Q: What does PET-MAD-S 1.6 (machine-learned potential) give for La2InSi2 (Immm)?
A: The lowest q = 0 optical phonon frequency ν_opt (minus sign if imaginary) is 87.73 1/cm.

Q: What does PET-OMAD-S (machine-learned potential) give for YMg3Pt4Sb4 (P-43m)?
A: The B0 is 97 GPa.

Task: estimate the HSE12 result for AuIn3As2Te2 (P-4m2) (on the lattice of AgIn3As2Te2).
Answer: calculated band-gap energy 0.20 eV

Q: What does WC give for Ba5Mg (P-62m)?
A: The electronic density of states near the Fermi level (within about 0.2 eV) is 1.337 states/eV per atom.

Q: What does HSE give for KMgAgTe2 (I-4m2)?
A: The V/N is 31.4 Å^3/atom.

Q: What does LDA give for Na2PbHgCl6 (R3) (remark: doubtful: it includes the strain energy of another functional's geometry)?
A: The E_f is -1.37 eV/atom.

Task: estimate the GAM result for Na2TlNbO4 (I-42m).
Answer: V/N 17.8 Å^3/atom

Q: What does HSE give for In3AlP4 (Amm2)?
A: The calculated band-gap energy is 1.90 eV.
Measurements on In3AlP4 (alloy, P63mc) find a band gap of 2.05 eV (nanostructure, 300 K, cathodoluminescence).

Q: What does HSE give for YTiN2 (R-3m)?
A: The B0 is 231 GPa.

Q: What does optPBE-vdW give for RbAuF6 (R-3m)?
A: The θD from elastic constants is 166.6 K.

Task: estimate the GGA-PBEsol result for Ba2CN2BrI (Cm).
Answer: G_Hill 7.73 GPa, polycrystalline Young's modulus (Hill) 20.91 GPa, VRH Poisson's ratio 0.353, polycrystalline longitudinal sound velocity 2.764 km s⁻¹ and isotropic aggregate VS 1.316 km s⁻¹

Q: What does r²SCAN give for ScGaAlN3 (I4mm) (-1.6% uniaxial strain along [001])?
A: The total energy per atom referenced to zero strain is 2.323 meV/atom and the uniaxial stress (tension positive) is -4.721 GPa.

Task: estimate the BLYP result for Ta2Ru3IrAl2 (P4mm).
Answer: electronic density of states near the Fermi level (within about 0.2 eV) 0.525 states/eV per atom

Task: estimate the HSEsol result for Ta2NbRu6Pt3 (C2/m) (at 8 GPa).
Answer: calculated band-gap energy 0.00 eV

Task: estimate the GGA-PBEsol result for Li3NbO4 (I4/mmm) (-1.5% biaxial strain in the (110) plane) (remark: without LO-TO splitting).
Answer: highest-frequency Γ mode without LO–TO splitting 689 1/cm

Q: What does r²SCAN+SOC give for Rh5Sn3 (Cmmm)?
A: The E_f is -0.40 eV/atom.